Within r2SCAN+rVV10, SiSeF₈ [F-43m] is found to have a V/N of 14 A^3/atom.
La₂GdScRuI₅ [P1] was studied in r2SCAN meta-GGA, where its V/N equals 37 A^3/atom.
Within r2SCAN meta-GGA, C15 TiCo₂ [Fd-3m] is found to have a V/N of 12 A^3/atom. In experiments on it, the volume is 12.55 Å³/atom (diffraction).
Mn₃Se₂S [Cc] was studied in r2SCAN+rVV10, where its V/N equals 23 A^3/atom.
Within r2SCAN meta-GGA, Tl₅Si₂ [I4/mmm] is found to have a magnetic moment of 0.0 Bohr magnetons per atom.
Within r2SCAN meta-GGA, B2 MgAu [Pm-3m] is found to have a V/N of 18 A^3/atom. Experimentally, it has a volume of 17.48 Å³/atom (diffraction).
MgBeS2 [Pmn21] was studied in r2SCAN+rVV10, where its theoretical density equals 2.54 g/cc, its energy above the lowest-energy combination of other phases equals 33 meV per atom and its E_coh per atom equals 4.40 eV/atom.
Hf2Sn4Ta2O13 [P1] was studied in r2SCAN meta-GGA, where its V/N equals 15 A^3/atom.
Within r2SCAN+rVV10, Cs₂Pb₂O₃ [I2₁3] is found to have a G of 10 GPa and a modulus of elasticity in tension of 26 GPa.
MnWSiS₆ [I222] was studied in r2SCAN+rVV10, where its maximum atomic magnetic moment μ_max equals 4.00 Bohr magnetons, its μ0M equals 0.00 T and its magnetic energy difference ΔE = E_other − EFM (lowest-energy other order) equals -6 meV per magnetic atom.
Within r2SCAN meta-GGA, CrTi₂Te₂ [I4/mmm] is found to have a magnetic moment of 0.0 Bohr magnetons per atom.
Within r2SCAN meta-GGA, Mn₄Ni [I4/m] is found to have a V/N of 14 A^3/atom.
Within r2SCAN meta-GGA, Al3CO2 [P21/c] is found to have a theoretical density of 2.74 g/cc, an energy above the lowest-energy combination of other phases of 44 meV per atom and an E_coh per atom of 5.89 eV/atom.
Within r2SCAN meta-GGA, orthorhombic CaGeO₃ perovskite is found to have an ion-clamped dielectric constant (r²SCAN) of 4.08.
Within r2SCAN meta-GGA, a (112)-oriented Ta₃W surface [P4/mmm] is found to have a specific surface energy of 3.0 J/m2.
Ti2AuGa [P4/mmm] was studied in r2SCAN meta-GGA (remark: the magnetic order is undecided), where its maximum atomic magnetic moment μ_max equals 0.78 Bohr magnetons, its μ0M equals 0.34 T, its unsigned degree of spin polarisation at EF equals 29 % and its magnetic energy difference ΔE = E_other − EFM (lowest-energy other order) equals -2 meV per magnetic atom.
Within r2SCAN meta-GGA, Zr₂GeO₂ [P-1] is found to have a V/N of 16 A^3/atom.
Within r2SCANh, Nb₃N₅ [Cmcm] is found to have a heat of formation of -1.1 eV/atom.
GdInO2 [P-1] was studied in r2SCAN meta-GGA, where its theoretical density equals 7.66 g/cc, its energy above the lowest-energy combination of other phases equals 69 meV per atom, its E_coh per atom equals 5.67 eV/atom and its density of states at the Fermi level equals 0.09 per eV per atom.
Within r2SCAN+rVV10, TeO₃ [R-3] is found to have a magnetic moment of 0.0 Bohr magnetons per atom.
B3 ZnO was studied in r2SCAN meta-GGA, where its theoretical density equals 5.70 g/cc, its energy above the lowest-energy combination of other phases equals 9 meV per atom and its E_coh per atom equals 3.76 eV/atom. Experiment gives ZnO (hexagonal, P63mc) a cohesive energy of 724 kJ/mol (atomization energy at 0 K). Experiment gives ZnO (zincite, P63mc) a density of 5.606 g/cm³.
Tm₅OsTe₄ [I4/m] was studied in r2SCAN+rVV10 (remark: 4f moments left out; the magnetic order is undecided), where its magnetic moment equals 0.1 Bohr magnetons per atom.
CdZn₂TeSe₂ [Cc] was studied in HSE06 hybrid DFT, where its calculated min. direct gap equals 1.94 eV.
Within r2SCAN meta-GGA, Cd₄TlAs₃ [R-3m] is found to have a V/N of 26 A^3/atom.
Fe₃O₅ [C2/c] was studied in r2SCAN+U, where its V/N equals 10 A^3/atom.
ordered In₀.₄Al₀.₆N [P6₃mc] was studied in r2SCAN meta-GGA, where its magnetic moment equals 0.0 Bohr magnetons per atom.
Fe2Co2B [Pmmn] was studied in r2SCAN meta-GGA, where its V/N equals 10 A^3/atom.
Within r2SCAN meta-GGA, Nb₂Cr₄C₃ [P4/nmm] is found to have a heat of formation of -0.2 eV/atom.
CdBe2O3 [Imm2] was studied in r2SCAN meta-GGA, where its theoretical density equals 5.45 g/cc, its energy above the lowest-energy combination of other phases equals 132 meV per atom and its E_coh per atom equals 5.14 eV/atom.
Within r2SCAN+rVV10, Sr₃As₄O₁₂Br₂ [P-3] is found to have a magnetic moment of 0.0 Bohr magnetons per atom.
Y₂CuHfO₆ [P2₁/c] was studied in r2SCAN meta-GGA, where its theoretical density equals 7.06 g/cc, its energy above the lowest-energy combination of other phases equals 48 meV per atom and its E_coh per atom equals 6.76 eV/atom.
Ga₂GeWN₄ [P3m1] was studied in r2SCAN meta-GGA, where its V/N equals 13 A^3/atom.